Simulation summary

With BEEF-vdW, we obtain for α-Li2IrO3 (C2/m) a spin moment of Ir of 0.00 μB. Measurements on it find an ordered moment of 0.4 μB (for Ir, 5.9 K, neutron powder diffraction).